First-principles data

In2Al2PNSb2 (Pmm2), 1 + 1 superlattice by MGGAC => density of states within about 0.4 eV of the Fermi level 0.132 states/eV per atom
monoclinic Sr2CaIn2Sb4 (#12) by rMS-RPBEl => density of states within about 0.4 eV of the Fermi level 0.189 states/eV per atom
tetragonal RhCu4 (#87) by LDA (remark: doubtful: the average over energy may be far from the value at the Fermi level itself, and can even change the other way) => density of states within about 0.4 eV of the Fermi level 0.653 states/eV per atom
tetragonal ordered Hf0.5Ti0.5In0.5Al0.5 (#99) by r2SCAN+SOC => density of states within about 0.4 eV of the Fermi level 0.705 states/eV per atom
orthorhombic Cu2AuGaSe2S2 (#42), (1+1) SL by r²SCAN => density of states within about 0.4 eV of the Fermi level 0.569 states/eV per atom
FeN2 (Pnnm) by r²SCAN => density of states within about 0.4 eV of the Fermi level 0.748 states/eV per atom
tetragonal Lu6Al2CO (#123), (2+2) SL by r²SCAN => density of states within about 0.4 eV of the Fermi level 0.422 states/eV per atom
tetragonal SrPt2GeSi (#129) by WC (remark: doubtful: the cells may differ in a second way, such as a distortion that only some of them made, so their differences needn't come from the stated change) => density of states within about 0.4 eV of the Fermi level 0.477 states/eV per atom
orthorhombic NaFeF3 (#63) by WC => density of states within about 0.4 eV of the Fermi level 0.528 states/eV per atom, spin polarisation near the Fermi level -100 %, largest spin moment on one atom 3.647 μB; vs expt.: NaFeF3 (Pnma): ordered moment 4.242 μB (for Fe, powder neutron diffraction)
Nb4PdIn (Cmmm) by r²SCAN => density of states within about 0.4 eV of the Fermi level 0.684 states/eV per atom
CaFeRuNi3 (P6/mmm), 1 + 1 superlattice by GGA-PBEsol => density of states within about 0.4 eV of the Fermi level 1.137 states/eV per atom, spin polarisation near the Fermi level -37.71 %, largest spin moment on one atom 2.673 μB
Cu3Sn (P63/mmc) by r²SCAN => density of states within about 0.4 eV of the Fermi level 0.253 states/eV per atom
monoclinic La2Ni4InPb (#10), (2+2) SL by GGA-PBEsol => density of states within about 0.4 eV of the Fermi level 0.708 states/eV per atom
WC-type MoN (#187) by rMS-RPBEl => density of states within about 0.4 eV of the Fermi level 0.551 states/eV per atom
CaLaTe2 (P4/mmm) by WC => density of states within about 0.4 eV of the Fermi level 0.417 states/eV per atom
orthorhombic VWB2 (#44) by GGA-PBEsol => density of states within about 0.4 eV of the Fermi level 0.517 states/eV per atom